Compound & Symmetry & System & Theory & Remark & Result & experiment \\
\hline
Si₄O₅N₂ in non-crystalline form & - & reaction Si-N + HF → Si-F + H-N of one molecule with one Si-N bond, at one 1.84 Å Si–N bond selected for a low-energy product, attacked Si coordinated by 3 O and 1 N, leaving N by 3 Si at 110° and 142° to that bond & r²SCAN+rVV10 & a learned potential made the glass; rough, as the saddle's unstable mode wasn't resolved & ZPE correction to the barrier measured from the separated reactants (free gas and empty glass) 0.02 eV & - \\
Hf₀.₅Zr₀.₅O₂:Sr (Pca2₁, 6.25% cation-site substitution, 3.12% of O sites vacant for charge balance) & - & σ = 0, single SQS configuration, Hf₁₅Zr₁₅Sr₂O₆₂ & r²SCAN+rVV10 & - & ECN(Sr) 6.2; mean bond distance of Sr to its bonded neighbours 2.453 angstrom; ECN(Hf) 6.6; mean bond distance of Hf to its bonded neighbours 2.126 angstrom; ECN(Zr) 6.4; mean bond distance of Zr to its bonded neighbours 2.138 angstrom & - \\
the gas-phase dissociation SOF → SF + O & - & - & PBE0-D3(BJ)//ωB97X-D3(BJ) & not checked against measurements & BDE at 0 K 5.39 eV & - \\
adsorbate-free GaN(10-10) & - & etch step HF(g) → F (on 1 Ga) + H (on 1 N) (HF splitting its H-F bond, starting over Ga and N), 0.99 nm² supercell & r²SCAN+rVV10 & - & ZPE(product) − ZPE(separated reactants) 0.12 eV & - \\
the Mo-terminated A15 Mo3Al(001) / 4 atomic planes of hcp Ru(0001) / Mo-terminated A15 Mo3Al(001) junction & - & listed from the bottom up, matched at 4:15:4 surface cells, strained by up to 2.3%, each crystal's close-packed rows turned from the last one's by 14° then 14° & PBEsol & the same calculation in r2SCAN missed its lab check; an idealized interface; a layer is distorted or partly rebuilt; a lower structure may exist & W_adh between Ru and the upper Mo₃Al slab 5.09 J/m² & - \\
t-phase Hf₀.₅Zr₀.₅O₂ (P42/nmc) with 6.25% Gd (cation-site basis) and 1.56% compensating O vacancies (O-site basis) & - & Hf₁₅Zr₁₅Gd₂O₆₃ SQS supercell, one configuration, matched to the polar phase's (111) plane at +1% biaxial strain, own lowest-energy orientation & HSE06 on r²SCAN+rVV10 geometries & not checked against measurements; the tetragonal cell is distorted, and is tetragonal only on average; 4f levels left out & calculated energy gap (counting any defect levels) 5.7 eV & - \\
NiO & R-3m & - & RPBE//rev-vdW-DF2 & not checked against measurements; open d shells are described poorly without a U & formation enthalpy -0.5 eV atom⁻¹ & formation enthalpy = -239.7 kJ/mol (powder, 298 K, experimental value from Kubaschewski's thermochemical tables) \\
the aqueous cleavage of the Si-O bond of Si(OSiH3)3-OH (a cluster model of SiO2) by acid hydrolysis with H3O⁺ & - & 3 further explicit waters, etchant at 1 mol/L, associative path & PBE0-D3(BJ)/SMD//B3LYP-D4 & this method missed its lab check; the change with temperature is unreliable; probably too high, as the hydronium must stay beside the bond & log10(k_Eyring/s⁻¹) per bond at 80 °C with 1 mol/L etchant -0.7; log10(k_Eyring/s⁻¹) per bond at 160 °C with 1 mol/L etchant 0.1 & - \\